DFT results

Co3AlCu3 (Imm2) / EAM (force field) / volume 12 Å³ per atom
Mn13Fe3 (Amm2), +1.2% biaxial strain in the (100) plane / GGA-PBEsol (remark: doubtful) / longest distance from Mn to its first shell of neighbours 2.536 Å / strain normal to the (100) plane -1.251 %
Cr3FeCo4 (I4/mmm, #139) / GGA-PBEsol (remark: doubtful) / lattice constant a 3.460 Å / lattice constant c 13.91 Å / density 8.927 g/cm³ / mean distance to the nearest neighbour 2.442 Å
W2Pt2AgAu (Imma, #74) / GGA-PBEsol / density of states within about 0.4 eV of the Fermi level 0.418 states/eV per atom
RaMn2Bi2 (I4/mmm, #139) / MS-PBEl (remark: not the ground state; doubtful: it includes the strain energy of another functional's geometry) / energy of formation -0.2 eV per atom
SrLaAgZn (Pm, #6), Pm site ordering, fraction of unlike pairs = 50% / r²SCAN / lattice constant a 4.041 Å / lattice constant b 4.861 Å / lattice constant c 6.202 Å / density 5.677 g/cm³ / mean distance to the nearest neighbour 3.062 Å
Nb6Cr5Ni (Immm, #71), lattice parameters set to Nb6Mo5Ni values / HSE / density of states within about 0.4 eV of the Fermi level 0.705 states/eV per atom
Ta3B4 (Immm, #71), -1.2% isotropic strain within the (001) plane / MACE-MPA-0 (machine-learned potential) / volume 10 Å³ per atom [measured: unstrained Ta3B4 (Immm): volume 10.30 Å³/atom (diffraction)]
TiWMo2Si2Ge6 (Imm2) / LDA / density of states within about 0.4 eV of the Fermi level 0.337 states/eV per atom
cubic perovskite SrFeO3 (Pm-3m, #221), +1% isotropic strain within the (111) plane / GGA-PBEsol / density of states within about 0.2 eV of the Fermi level 0.227 states/eV per atom / spin polarisation near the Fermi level -29.45 % / largest spin moment on one atom 2.793 μB / energy relative to the unstrained cell 2.203 meV/atom / mean in-plane stress, positive in tension 3.533 GPa [measured: unstrained SrFeO3 (cubic perovskite, Pm-3m): ordered moment 2.96 μB (single crystal, for Fe, 2 K, single-crystal neutron diffraction)]
RuPd3Ir2Si3 (Imm2, #44) / HSE (remark: doubtful: it includes the strain energy of another functional's geometry) / energy relative to the Amm2 order 0.184 meV/atom
Ta2Ge (I4/mcm) / HSE / energy of formation -0.4 eV per atom
Cu2Ga4S6IBr (P1, #1), at 1.5 GPa / r²SCAN / volume 21 Å³ per atom
Rb2MgZnF6 (Fm-3m, #225), lattice parameters set to Rb2MgCdF6 values / HSE / calculated smallest direct gap 7.483 eV
ZrCoGe (Pnma), -2% uniaxial strain along [010] / HSE / volume 15 Å³ per atom
ScInB2N4 (P4/mmm) / GGA-PBEsol / bulk modulus 215 GPa
ordered Mo0.5W0.5Pt2 (C2/m, #12), +0.8% isotropic strain within the (100) plane / GGA-PBEsol / calculated band gap 0.0 eV
Li2SnF6 (P-31m, #162) / HSE06+BSE / binding energy of the lowest direct exciton 2.499 eV / energy of the lowest bright exciton 5.645 eV / refractive index at 589 nm with excitons 1.534
Fe3Pd3Pt2 (Pmmm, #47), lattice parameters set to Fe3Pd3Ni2 values / GGA-PBEsol / net moment 1.3 μB per atom
Hf3Te2 (I4/mmm) / r2SCAN+D3(BJ) / density of states within about 0.2 eV of the Fermi level 0.391 states/eV per atom
CsBe4P3 (P4/mmm, #123) / MACE-MPA-0 (machine-learned potential) / shear modulus (Hill average) 37.90 GPa / Young's modulus (Hill average) 93.58 GPa / elastic constant C11 147.6 GPa / elastic constant C12 16.51 GPa / elastic constant C13 34.86 GPa / elastic constant C33 76.95 GPa
TiRu3 (Pm-3m, #221) / HSE (remark: doubtful) / shear modulus (Hill average) 129.2 GPa / Poisson's ratio (Hill average) 0.302 / longitudinal speed of sound in a polycrystal 6.552 km/s / transverse speed of sound in a polycrystal 3.492 km/s / elastic Debye temperature 484.7 K
MgZnSnO4 (Cm, #8) / MACE-MPA-0+D3(BJ) (machine-learned potential) (remark: without LO-TO splitting) / top optical phonon 674 cm⁻¹
MgZnO2 (Cm) / r2SCAN+rVV10 / calculated smallest direct gap 2.315 eV [measured: MgZnO2 (alloy, P63mc): band gap 4.5 eV (film)]